{"formula": "Na2O4TiZn", "sg": "Pc, no. 7", "xc": "DFT (r2SCAN)", "cell volume per atom [A^3/atom]": 13.7}
{"formula": "Ti2AgH2", "sg": "I4/mmm", "xc": "DFT (PBE)", "calculated density [g/cm^3]": 6.32, "decomposition energy (negative if stable) [meV/atom]": 37, "E_coh per atom [eV/atom]": 3.81, "DOS at EF [per eV per atom]": 0.40}
{"formula": "Bi2TeTh", "sg": "Cmcm, no. 63", "xc": "r2SCAN, for the best-conducting or the mean polarisation", "lowest plasmon energy for the electric field along the most conductive direction or averaged over directions [eV]": 15.60}
{"formula": "As2Ba2Hg", "sg": "Pmma, no. 51", "xc": "r2SCAN+rVV10", "ΔEf [eV/atom]": -1.04}
{"formula": "KSbSe2", "sg": "R-3m", "xc": "DFT (r2SCAN)", "magnetic moment per atom [μ_B/atom]": 0.00}
{"formula": "FePSc", "sg": "Pnma, no. 62", "xc": "DFT (r2SCAN)", "maximum local moment m_max [μB]": 2.44, "μ_0M_s [T]": 0.54, "magnitude of the spin polarisation of the Fermi-level density of states [%]": 69, "lowest energy among non-FM spin configurations, referenced to FM [meV per magnetic atom]": 48}
{"formula": "Li6BAs3", "sg": "R-3c", "xc": "G₀W₀@r2SCAN (with r2SCAN's spin-orbit coupling added)", "smallest direct bandgap in single-shot GW (G₀W₀) with spin–orbit effects [eV]": 1.70, "computed energy of the minimum direct gap above Eg in G₀W₀ with SO coupling [eV]": 0.17}
{"formula": "LuO8S2Tl", "sg": "R-3, no. 148", "case": "gap: HSE06, wavelength: 589, thickness: 500", "xc": "HSE06, changed by as much as spin-orbit coupling changes PBE's", "computed band gap with SOC [eV]": 6.14}
{"formula": "Ca2Fe2N3", "sg": "C2/m, no. 12", "xc": "DFT (r2SCAN)", "calculated density [g/cm^3]": 4.20, "decomposition energy (negative if stable) [meV/atom]": 4, "E_coh per atom [eV/atom]": 4.71}
{"formula": "hexagonal antiperovskite Ba3NNa", "xc": "r2SCAN+rVV10", "ΔEf [eV/atom]": -0.41}
{"formula": "B2Rh3Sr", "sg": "P6/mmm, no. 191", "xc": "DFT (PBEsol)", "cell volume per atom [A^3/atom]": 13.2}
{"formula": "NaAlSiS4", "sg": "I222", "xc": "DFT (r2SCAN)", "cell volume per atom [A^3/atom]": 23.4}
{"formula": "CaHSbZn", "sg": "P4/nmm, no. 129", "xc": "DFT (r2SCAN)", "magnetic moment per atom [μ_B/atom]": 0.00}
{"formula": "Hg2In2Mg4Te", "sg": "I4/mmm, no. 139", "xc": "DFT (r2SCAN)", "ΔEf [eV/atom]": -0.20}
{"formula": "Al2Pt2Sr", "sg": "P4/nmm, no. 129", "xc": "r2SCAN+rVV10", "width of the energy window where the principal components of Re ε differ in sign [eV]": 0.00, "CIE 1976 a,b chroma": 8, "L*": 85, "a* value": -2, "b* color value (+ yellow, − blue)": 8, "lowest plasma energy ħω_p over all polarisations [eV]": 3.57}
{"formula": "SrF2", "sg": "P-62m", "experimental value": "SrF2 (Fm-3m): volume 15.54 Å³/atom (diffraction)", "xc": "DFT (r2SCAN)", "cell volume per atom [A^3/atom]": 14.5}